Computed values

Ba1 O14 Si4 Ta2 [Cmm2]
functional: r2SCAN
E_form: -3.1 eV atom⁻¹

yttrium gold silicide (YAu₂Si₂) [P4/nmm]
functional: r2SCAN
E_form: -0.5 eV atom⁻¹

F1 Nd1 O1 [Pnma]
functional: r2SCAN+rVV10
E_form: -4.1 eV atom⁻¹
expt.: F1 Nd1 O1 (R-3m): formation enthalpy -1202 kJ/mol (powder, 298 K, oxide melt drop solution calorimetry)

gold tin antimonide (Au₂SnSb) [P-6m2]
functional: r2SCAN
E_form: -0.1 eV atom⁻¹